Computed values

rev-vdW-DF2 gives Te-I ((0001) biaxial strain, ε = -1.6%) a mean atomic volume of 32.8 Å3/atom. Experiment gives unstrained Te (P3121) a volume of 33.94 Å³/atom (diffraction). LDA predicts that PdNi2Si3 in P4mm has a unit-cell parameter a of 3.176 angstrom, a lattice parameter c of 14.34 angstrom, a calculated density of 7.072 g cm⁻³, a mean distance to the closest neighbouring atom of 2.315 angstrom, a distance from palladium to the closest atom in its first coordination shell of 2.400 angstrom and a first-shell Pd bond distance (max.) of 2.760 angstrom. LDA gives Nb2MoWFe8 in P3m1 a net magnetization of 0.20 μ_B/atom. PBEsol predicts that a sheet of GeWTe3 (on the lattice of GeCrTe3) has a mean distance to the closest neighbouring atom of 2.567 angstrom, a geometric thickness (center to center of the outermost atoms) of 3.519 angstrom and a ⟨dNN⟩ (W site, 6-fold coordination) of 2.784 angstrom.